At the PET-OMat-S (machine-learned potential) level, Pb3HgMgTe5 [R3m] (+2.4% strain along the [0001] axis, no transverse cell relaxation) shows an energy relative to the unstrained cell of 3.169 meV/atom and a uniaxial stress, positive in tension of 1.328 GPa.
According to PET-MAD-S 1.6 (machine-learned potential), Ga2Al2B3As7 [I-4m2] (remark: without LO-TO splitting) has a highest zone-center phonon of 599 cm-1.
According to PBE, matlockite-type SrFBr [P4/nmm] has a volume of 23 Å³/atom.
At the PBEsol level, ordered InSb0.75P0.25 [P-43m] shows a bulk modulus of 48 GPa.
According to PBEsol, SiO2 [Pna21] (+0.8% uniaxial strain along [001]) has a longest distance from O to its first shell of neighbours of 1.620 Å and a mean transverse strain of -0.009 %.
According to rSCAN, WSnS4 [Cmmm] (remark: doubtful: it includes the strain energy of another functional's geometry) has a formation energy of -0.3 eV/atom.
At the revPBE level, Zr4CN3 [R-3m] (+2.4% isotropic strain within the (0001) plane) shows a density of states within about 0.2 eV of the Fermi level of 0.311 states/eV per atom.
According to PBEsol, WO3 (tungsten(VI) oxide) [Pm-3m] (+1% isotropic strain within the (001) plane) has a volume of 14 Å³/atom. In the lab, unstrained WO3 (P21/c) shows a volume of 13.22 Å³/atom (diffraction).
At the PBEsol level, CuGa2O4 (copper(II) gallate) [Fd-3m] (fixed MnGa2O4 cell) shows a largest spin moment on one atom of 0.565 μB.
According to HSE06@PBE, Zn6WTeN8 [Pm] has a calculated band gap of 2.5 eV.
At the PBEsol level, Ni2GaBi [Pmn2_1] shows a density of states within about 0.2 eV of the Fermi level of 0.614 states/eV per atom.
According to AM05, Zn4HfSnO8 [P2/m] (remark: doubtful: it includes the strain energy of another functional's geometry) has a formation energy of -1.8 eV/atom.
According to r²SCAN+rVV10, ordered In0.5Ga0.5Se [R3m] has a calculated smallest direct gap of 0.744 eV.
At the PBE level, pyrochlore Y2Hf2O7 [Fd-3m] shows a calculated band gap of 3.2 eV.
At the HSE06 level, CoCO3 (cobalt carbonate) [R-3c] (uniaxial strain ∥ [0001]: +3%) shows a magnetic moment of 0.0 μB/atom.
At the PBE+rVV10L level, B1 silicon carbide shows a calculated band gap of 0.0 eV. As measured, SiC (6H, P63mc) has a band gap of 3.0 eV (298 K).
According to PBEsol, NiCu2Al [P2/m] (+2.4% isotropic strain within the (010) plane) has a density of states within about 0.2 eV of the Fermi level of 0.444 states/eV per atom, a mean Fermi velocity of 5.368 10⁵ m/s, an energy relative to the unstrained cell of 9.123 meV/atom and a mean in-plane stress, positive in tension of 5.327 GPa.
According to PBEsol, GeHf2N4 [Pm] (remark: doubtful: it includes the strain energy of another functional's geometry) has a formation energy of -1.0 eV/atom.
At the PBEsol level, ZrTaC2 [R-3m] shows a density of states within about 0.4 eV of the Fermi level of 0.279 states/eV per atom.
At the PBEsol level, Cd2WMoO8 [P2] (uniaxial strain ∥ [001]: -2.4%) shows a volume of 12 Å³/atom.
At the LDA level, Nb3Mo3C4 [P4mm] (at 5 GPa) shows a density of states within about 0.2 eV of the Fermi level of 0.484 states/eV per atom.
At the r²SCAN level, K2CrF5 [C2/m] shows a largest spin moment on one atom of 2.850 μB.
At the PBEsol level, SrCu2As2 [P-3m1] (-1.2% biaxial strain in the (0001) plane) shows a volume of 20 Å³/atom.
According to PBEsol, Ba2ZrPbO6 [P4/mmm] has a shear modulus (Hill average) of 81.98 GPa, a Young's modulus (Hill average) of 206.2 GPa, an elastic constant C11 of 276.8 GPa, an elastic constant C12 of 74.24 GPa and an elastic constant C13 of 75.11 GPa.
At the PET-OMAD-S (machine-learned potential) level, cubic perovskite barium stannate (-2.4% isotropic strain within the (110) plane) shows a lowest optical phonon at the zone centre (negative if imaginary) of 112.8 cm⁻¹.
According to PBEsol, MgNiCr4O8 [F-43m] has a lattice constant a of 8.289 Å, a density of 4.886 g/cm³, a mean distance to the nearest neighbour of 1.971 Å, a shortest distance from O to its first shell of neighbours of 1.969 Å and a longest distance from O to its first shell of neighbours of 1.977 Å.
At the PBE level, ordered InP0.5As0.5 [Pmn2_1] (uniaxial strain ∥ [100]: -0.5%) shows a longest distance from In to its first shell of neighbours of 2.668 Å and a mean transverse strain of 0.133 %.
According to r²SCAN, Hf2ZrNbO8 [P-4m2] (+2.4% isotropic strain within the (001) plane) has a calculated band gap of 0.0 eV.
At the PBE level, Hf6Mn16Ge7 [Fm-3m] shows a largest spin moment on one atom of 2.400 μB.
At the PBEsol level, NbMoPt4Si6 [Pm] shows a formation energy of -0.7 eV/atom.
According to PBEsol, CaZnHf2O6 [P4/mmm] has a volume of 13 Å³/atom.
At the HSE06 level, LuNbO4 (lutetium niobate) [P2_1] shows a calculated smallest direct gap of 4.350 eV.